First-principles data

## electron-impact cracking of SiFClBrI gas to SiClBrI⁺ + F + 2e⁻
ωB97M-V//ωB97X-D3(BJ) results
remark: not checked against measurements
thermochemical threshold at 0 K: 13.88 eV

## a shorted capacitor of tetragonal (P4mm) BaTiO3 (001) between Rh(001) electrodes, 17 cation planes thick, ending in TiO2, fcc Rh strained to fit the film, abrupt single-domain model
r2SCAN+rVV10 results
remark: not checked against measurements
minor principal strain imposed on the electrode to fit the film (positive in tension): 4.5 %
first principal strain ε_1 of the electrode lattice-matched to the film (tension positive): 4.5 %

## β-Si3N4(0001) surface with 6.0 NH2 and 6.0 NH groups per nm², etch step (*N)2(*NH)Si(NH2) + HF(g) → (*N)2(*NH)SiF + NH3(g) (HF replacing NH2, with a neighbouring group of the surface as the proton's relay), periodic surface cell, 1.50 nm² in area
rev-vdW-DF2//r2SCAN+rVV10 results
remark: r2SCAN+rVV10 missed its lab check on barriers; a higher saddle may lie on the way; the saddle covers only a later part of the step; the saddle covers only part of the step
reverse barrier from the adsorbed products: 2.12 eV

## C_i near the SiO2/4H-SiC interface, polar (0001) and (000-1) faces, 2.2 Å from the C-face 4H-SiC (000-1) interface (interface 2) into the amorphous SiO2, (2 O + 1 Si) bonded at q = +2, (1 O + 2 Si) bonded at q = -2
DFT-r2SCAN results
remark: one site in one model; shallow levels aren't counted; includes a wider rearrangement of the stack
lowest-formation-energy charge state with the Fermi level at the valence band edge of 4H-SiC: 2 e
lowest-formation-energy charge state at the 4H-SiC conduction band minimum: -1 e

## monoclinic HfO2 (P21/c), interstitial Rh, net spin 0 μB at charge +3 and 1 μB at charge +2
DD-r2SCAN results
total mass-weighted distortion ΔQ (+3/+2): 4.17 amu^½ Å
maximum displacement of any atom between the q = +3 and q = +2 geometries: 0.49 angstrom

## rhombohedral molybdenum disulphide, Ge on the S site, 3a site, CN = 3 (Mo), d_avg = 2.40 Å
r2SCAN+rVV10 results
remark: the spin is unsure
number of unpaired electrons in the -1 charge state: 1
number of unpaired electrons in the -2 charge state: 0.0
local magnetic moment on the Ge atom in charge state -1, within its PAW sphere: 0.27 μ_B

## periodic bulk crystal of LaF3 (P-3c1), etch reaction LaF3(s) + 3 Hhfac(g) → La(hfac)3(g) + 3 HF(g)
RPBE//r2SCAN+rVV10 results
remark: only r2SCAN+rVV10 has a lab check's verdict
energy of the overall reaction per atom removed: 1.87 eV

## α-quartz silicon dioxide, complex formed by N on the O site and a F interstitial, lowest-energy configuration for each charge state
HSEsol results
remark: not checked against measurements
transition level ε(0/+) measured from the VBM: 1.67 eV
pressure coefficient of the (+1/0) charge transition level with respect to the valence band edge: 25 meV/GPa
d(E_C − E_T)/dp, +1/0 level: 79 meV/GPa

## CH3Br* → CH3* + Br* on N/Ti-terminated TiN(100)
r2SCAN+rVV10//rev-vdW-DF2 results
remark: not checked against measurements
reaction energy for separately adsorbed reactants and products: -1.85 eV

## amorphous Al2O3 surface with an OH density of 7.2 nm⁻², reaction [C2H5S2]* + MoO2Cl2 → Cl* + [C2H5S2]MoO2Cl at a full inhibitor layer of 1,2-ethanedithiol (bound by ethanedithiol + OH* → C2H5S2* + H2O; 2.7 per nm²), 1.11 nm² of surface per supercell
ωB97M-V//r2SCAN+rVV10 results
remark: not checked against measurements; in the adsorbed product the ligand only bridges to the surface; one patch of a glass that a learned potential made; the slab has a lower form
reaction energy with the products still adsorbed, referenced to the separated reactants: -1.38 eV

## Ca-substituted wurtzite AlN, 6.25% on cation sites, with 2.08% of N sites vacant to compensate, unstressed, disorder represented by a single Al45Ca3N47 quasirandom cell
DFT-HSE06 results
remark: this method missed its lab check
calculated energy band gap (counting any defect levels): 2.7 eV

## amorphous In-Ga oxide (In:Ga = 1:1), O atom (bonded to 1 In and 3 Ga; 2.56 Å from the defect) at interstitial H (charge -1; as H on metal; nearest metals Ga at 1.6 Å, Ga at 2.0 Å, Ga at 2.8 Å, In at 3.2 Å and In at 3.2 Å)
DFT-r2SCAN results
remark: such values missed their lab check; a learned potential made the glass; usually not the lowest form at this charge
oxygen-17 quadrupolar coupling C_Q: 3.48 MHz
asymmetry parameter of the nuclear quadrupole interaction: 0.73

## gas-phase dissociative electron attachment e⁻ + TiMeF2 → TiMeF⁻ + F
ωB97M-V//ωB97X-D3(BJ) results
remark: not checked against measurements
thermochemical threshold at 0 K: 5.68 eV

## amorphous InGaZnO4 (cooled at 270 K/ps), In atom (with a share of the trapped electrons; neighbours O at 2.26, 2.41, 2.52 and 2.54 Å; nearest metal In at 3.18 Å; 2.66 Å from the defect) at interstitial H (charge -1; as a hydroxyl; nearest metals Zn at 2.6 Å, In at 2.7 Å, In at 2.7 Å, In at 2.7 Å and In at 2.9 Å)
DFT-r2SCAN results
remark: a learned potential made the glass; it may ionize in a larger cell; metals trap two of the electrons, and in HSE06 such forms are almost never as stable as charge +1
sphere-projected s population difference for the same atom (defective minus defect-free): 0.35

## a Ga dangling bond (backed by two As and one O) near the interface of Al2O3 on Ga-terminated GaAs(001), 0.8 Å into the GaAs from interface 1, the upper cation-terminated (001) face of GaAs against Al2O3, total charge 0, reaction: Ga• + H2 → Ga-H + H
LC-ωPBE + transition-state theory with a kT/h prefactor results
remark: one path at one site in one model; the released atom ends up bonded, not free; not checked against measurements
log10(k_forward [s⁻¹]), ZPE included, at 125 °C: 4.5
log10(k_forward [s⁻¹]), ZPE included, at 400 °C: 8.1
log10 k_−1 (k_−1 in s⁻¹, reverse step, ZPE-corrected) at 125 °C: -1.3
log10 k_−1 (k_−1 in s⁻¹, reverse step, ZPE-corrected) at 400 °C: 4.8

## rock-salt yttrium monoselenide (Fm-3m), crystal structure from r2SCAN
r2SCAN + Boltzmann transport with a constant mean free path results
remark: this method missed its lab check; the lattice has imaginary phonons at 295 K in one or more functionals
single-band carrier concentration at 295 K from the absolute value of the mean R_H: 2.66 ×10²² cm⁻³
Hall mobility per nm of mean free path at 295 K: 2.19 cm²/Vs

## aqueous-phase scission of the Si-O linkage by H2PO4⁻ in the Si(CH3)3-OSiH3 cluster representing an organosilicate low-κ dielectric, explicit solvation by 3 extra waters, 1 molar etchant, direct channel, not via an adduct
ωB97M-V/C-PCM//B3LYP-D4 results
remark: this method missed its lab check
ΔG of the reactant complex vs. separated reactants (25 °C): 32.7 kJ/mol
Gibbs energy of the transition state relative to the separated reactants (Si-O forms and Si-O breaks, 25 °C): 117.5 kJ/mol
relative Gibbs energy of the post-reaction complex (25 °C, separated reactants as zero): 16.3 kJ/mol

## polar orthorhombic (Pca21) Hf0.5Zr0.5O2 with Sc on 6.25% of the cation sites and compensating vacancies on 1.56% of the O sites, biaxially strained (+1%) (001) film, one Hf15Zr15Sc2O63 special quasi-random supercell, monodomain state, direction 1 the long axis and direction 3 the polar axis, with P measured from fluorite
DFT-r2SCAN results
remark: not checked against measurements
effective piezoelectric coefficient d33,f of a clamped film along the film normal: -4.02 pm/V

## the reaction NH3* + Cl* → NH2* + HCl* on Al/Co-terminated CoAl(110)
rev-vdW-DF2 results
remark: this method missed its lab check
reaction barrier referenced to the separately adsorbed reactants: 1.72 eV

## Σ25 (430)[001] symmetric tilt grain boundary in diamond-cubic Si
DFT-r2SCAN results
remark: may depend on the cell's size
distance from the center of the largest interstitial hole to the nearest nucleus: 2.54 angstrom

## gaseous Rh(PF3)⁻, singlet, anion of: (trifluorophosphine)rhodium
ωB97M-V//ωB97X-D3(BJ) results
relative electronic energy of the triplet (singlet = 0): 0.52 eV

## Σ11 (113) twin boundary in B20 CoSi
PBEsol + Landauer transport results
remark: the same calculation in r2SCAN missed its lab check on pure metals' clean boundaries; sensitive to the cell, as the crystal has few channels; its magnetic state is unsure
area-specific resistance: 33.2 fΩ m²
electron reflection coefficient R (mean): 71.5 %
ballistic Landauer conductance per unit area: 0.02150 ×10¹⁵ S/m²

## gaseous SnH2(CF3), name: dihydrido(trifluoromethyl)tin
ωB97X-D3(BJ) results
zero-point vibrational energy: 0.708 eV
lowest vibrational frequency in the harmonic approximation: 75 cm-1
maximum harmonic vibrational wavenumber: 1949 cm-1

## freestanding Hf0.5Zr0.5O2 membrane with (100) faces and 8 cation layers, derived from the tetragonal P42/nmc polymorph, orientation referred to a 3.6 Å × 3.6 Å × 5.2 Å cell, cation planes alternately Hf and Zr, 3 surface O per 37 Å² on each face replaced with 2 F apiece
one-shot HSE06 on r2SCAN+rVV10 orbitals and geometries results
remark: this method missed its lab check; it may have no barrier to the lower form; only metastable; the k-mesh can miss a band edge
bulk-referenced IP of the surface with the higher vacuum energy: 10.65 eV
ionization energy from the bulk VBM at the surface with the lower vacuum level: 10.00 eV

## gaseous Hf(SiH3)4, name: tetrakis(silyl)hafnium
ωB97X-D3(BJ) results
zero-point vibrational energy: 2.562 eV

## LuTl3 (Pm-3m)
DFT-r2SCAN results
lattice constant a: 4.693 angstrom
experiment: a = 4.653 Å (diffraction)

## Cu2O(100) with 5.6 bridging OH per nm² (a model of copper's native oxide), reaction O-H* + HfCpCl3 → O-Hf(C5H5)Cl2* + HCl (HfCpCl3 = trichloro(cyclopentadienyl)hafnium), 1.43 nm² cell
HSE06-D3(BJ)//r2SCAN+rVV10 results
remark: not checked against measurements
reaction energy with the products still adsorbed, referenced to the separated reactants: -1.06 eV
reaction energy including product desorption, relative to the separated reactants: -0.86 eV
by-product desorption energy: 0.20 eV

## reaction B(SH)(g) → B(g) + SH(g)
ωB97M-V//ωB97X-D3(BJ) results
remark: not checked against measurements
BDE(0 K): 4.18 eV

## gaseous MoHF4, name: tetrafluorohydridomolybdenum
binary-encounter-Bethe (BEB) theory on Hartree-Fock orbitals with an ωB97M-V threshold results
remark: not checked against measurements; Hartree-Fock's electronic state may differ from DFT's
ionization rate constant K_iz for Maxwellian electrons at T_e = 2 eV: 3.1e-17 m³/s
ionization rate constant K_iz for Maxwellian electrons at T_e = 3 eV: 3.6e-16 m³/s
ionization rate constant K_iz for Maxwellian electrons at T_e = 5 eV: 3.6e-15 m³/s
ionization rate constant K_iz for Maxwellian electrons at T_e = 10 eV: 2.9e-14 m³/s

## amorphous In-Ga-Zn oxide (In:Ga:Zn = 1:2:1), O atom (bonded to 2 In and 1 Ga; 2.92 Å from the defect) at an O vacancy holding one H (charge +1; as H on metal; the missing O was bonded to 1 In, 2 Ga and 1 Zn; nearest metals Ga at 1.8 Å, Ga at 2.1 Å, In at 2.2 Å, Zn at 2.4 Å and Zn at 3.6 Å)
DFT-r2SCAN results
remark: such values missed their lab check; a learned potential made the glass
oxygen-17 quadrupolar coupling C_Q: 4.22 MHz
asymmetry parameter of the nuclear quadrupole interaction: 0.80

## one Rh atom on free-standing monolayer 1H-MoS2 with two S vacancies, one in each face and as close as they can be, at 4% biaxial tension
r2SCAN+rVV10 results
remark: this method missed its lab check; may not be converged
energy of the transition state for crossing the sheet, with the free atom as zero: -4.79 eV
energy relative to bulk Rh at the transition state for passing through: 1.00 eV
energy relative to an adatom on the pristine sheet at the transition state for passing through: -1.57 eV

## SiCl3CH3* on Si-terminated NiSi2(111)
RPBE//rev-vdW-DF2 results
remark: the same calculation in rev-vdW-DF2 missed its lab check
chemisorption or physisorption energy (negative if bound): 0.22 eV
formation energy with CH4(g), SiH4(g), HCl(g) and H2(g) as reference species: -1.74 eV